Task: estimate the PBE result for CuGaSTe (space group I2₁2₁2₁) (-1.6% equibiaxial strain in (010)).
Answer: lattice constant a 5.617 Å, lattice constant b 5.871 Å, lattice constant c 11.24 Å, density 5.248 g/cm³, mean distance to the nearest neighbour 2.411 Å and shortest distance from Te to its first shell of neighbours 2.586 Å

Q: What does PBEsol give for tetragonal PbTiO3 (space group P4mm) (-1.6% uniaxial strain along [110]) (remark: without LO-TO splitting)?
A: The top optical phonon is 694 cm⁻¹.
In the lab, unstrained PbTiO3 (tetragonal perovskite, P4mm) shows a highest zone-centre phonon of 626.8 cm⁻¹ (ceramic, 300 K, unpolarised Raman).

Q: What does PBEsol give for Cs₂BiSbTe₄ (space group C2/m)?
A: The density is 5.911 g/cm³, the mean distance to the nearest neighbour is 3.257 Å, the lattice constant a is 17.80 Å, the lattice constant b is 4.519 Å, the lattice constant c is 7.814 Å and the β of the conventional cell is 98.34 °.

Task: estimate the PET-OMat-S (machine-learned potential) result for Ga₃ScAl₂N₆ (space group P31m) (+0.5% equibiaxial strain in (0001)).
Answer: energy relative to the unstrained cell 0.657 meV/atom and mean in-plane stress, positive in tension 1.783 GPa

Task: estimate the SCAN result for NbWS₄ (space group Cm) (remark: doubtful: it includes the strain energy of another functional's geometry).
Answer: energy of formation -0.99 eV per atom

Q: What does PBEsol give for a 2D form of CuO?
A: The lowest optical phonon at the zone centre (negative if imaginary) is 119.5 cm⁻¹.

Task: estimate the r2SCAN result for ZrPtS₄ (space group P2/m).
Answer: calculated smallest direct gap 1.066 eV

Task: estimate the PET-MAD-S 1.6 (machine-learned potential) result for t-Te ([0001] axis strained uniaxially by +2.4%).
Answer: volume 36.3 Å³ per atom
When unstrained Te (P3221) is measured, the volume is 33.77 Å³/atom (diffraction).

Task: estimate the PBE result for ZnSeO₄ (space group F4̄3m) (remark: doubtful).
Answer: density of states within about 0.2 eV of the Fermi level 0.589 states/eV per atom

Task: estimate the r2SCAN result for BaTaNb₂O₆ (space group Amm2).
Answer: density of states within about 0.2 eV of the Fermi level 0.271 states/eV per atom

Task: estimate the LDA result for Ga₂AlP₃ (space group Cm) (remark: doubtful: it includes the strain energy of another functional's geometry).
Answer: energy relative to the Imm2 order -0.171 meV/atom

Task: estimate the PBE result for WCrO₆ (space group P4mm) (remark: without LO-TO splitting).
Answer: top optical phonon 1020 cm⁻¹

Q: What does PBEsol give for Nb₅N₆ (space group P6₃/mcm) (remark: doubtful: it includes the strain energy of another functional's geometry)?
A: The energy of formation is -1.37 eV per atom.

Q: What does WC give for CaSn (space group Cmcm) ([001] axis strained uniaxially by +1%)?
A: The calculated band gap is 0.00 eV.

Q: What does vdW-DF-C09 give for TaRu₃ (space group Pm3̄m) ([110] axis strained uniaxially by +0.5%)?
A: The density of states within about 0.2 eV of the Fermi level is 1.098 states/eV per atom and the mean Fermi velocity is 4.913 10⁵ m/s.

Task: estimate the PET-OMat-S (machine-learned potential) result for Th5Sn3 (space group P63/mcm) (remark: without LO-TO splitting).
Answer: top optical phonon 147 cm⁻¹